K7CaLu2B15O30 (R32): theory against experiment

Volume. Calculations give 13.53 Å³/atom with r2SCAN. In the lab it is 13.51 Å³/atom (296 K, diffraction).